First-principles data

| Crystal | Space group | measured | Functional | Bulk elastic modulus [GPa] |
|---|---|---|---|---|
| rhombohedral germanium selenide | R3m, no. 160 | GeSe (Pnma): bulk modulus = 37.9 GPa | DFT-LDA | 56 |